CoAu5 (P4/mmm, tetragonal) was studied in DFT (LDA), where its net spin moment equals 0.29 Bohr magnetons per atom.
Within N12, SrFe2O6 (P6_3/mcm, hexagonal) (lattice parameters set to SrRu2O6 values) is found to have a net spin moment of 0.67 Bohr magnetons per atom.
Ba2FeTaO6 (P4/mmm, tetragonal) (+1.6% (001) biaxial strain, out-of-plane dimension fixed) was studied in DFT (r2SCAN) (remark: not the ground state), where its net spin moment equals 0.48 Bohr magnetons per atom.
Mn2SnSe4 (I-42m, tetragonal) was studied in DFT-PBEsol, where its net spin moment equals 0.00 Bohr magnetons per atom.
Within LDA+U, Rb2MgMnF6 (P4/mmm, tetragonal) (+1.5% (001) biaxial strain, out-of-plane dimension fixed) (remark: not the ground state) is found to have a net spin moment of 0.50 Bohr magnetons per atom.
TiCo2Sn (P4/mmm) (+0.5% biaxial strain in the (001) plane) was studied in hybrid DFT (HSE06) (remark: doubtful), where its net spin moment equals 0.51 Bohr magnetons per atom. As measured, unstrained TiCo2Sn (Fm-3m) has a saturation moment per atom of 0.48 μB.
V3CoGaTe8 (R3m, rhombohedral) was studied in TM (remark: doubtful: the cell's symmetry or starting geometry may have kept it from a lower structure), where its net spin moment equals 0.39 Bohr magnetons per atom.
Ru3CoNiCu5 (P4mm) (at 8 GPa) was studied in hybrid DFT (HSE06), where its net spin moment equals 0.67 Bohr magnetons per atom.
Within DFT-PBEsol, a freestanding sheet of H2CoO2 (magnetic moments in a 120° arrangement) is found to have a net spin moment of 0.00 Bohr magnetons per atom.
Within DFT-PBEsol, MnAl2Ge (Cmcm, orthorhombic) (antiferromagnetic order between adjacent (001) planes) is found to have a net spin moment of 0.00 Bohr magnetons per atom.
Within DFT-PBEsol, Co3PtCu4 (P2/m, monoclinic) (under biaxial strain of -0.8% in the (001) plane) is found to have a net spin moment of 0.61 Bohr magnetons per atom.
MgDy2S3 (P-3m1, trigonal) was studied in DFT (r2SCAN), where its net spin moment equals 1.48 Bohr magnetons per atom.
Within r2SCAN+rVV10, NiCO5 (P1, triclinic) (90-degree spiral spin configuration) is found to have a net spin moment of 0.00 Bohr magnetons per atom.
Zr2Fe8SiGe3 (Amm2, orthorhombic) (antiferromagnetic order between adjacent (100) planes) was studied in HISS, where its net spin moment equals 0.00 Bohr magnetons per atom.
Within hybrid DFT (HSE06), Pd2FeCo (Imm2, orthorhombic) is found to have a net spin moment of 1.53 Bohr magnetons per atom.
Within BEEF-vdW, CsPrS2 (R-3m) (at 1 GPa) is found to have a net spin moment of 0.50 Bohr magnetons per atom.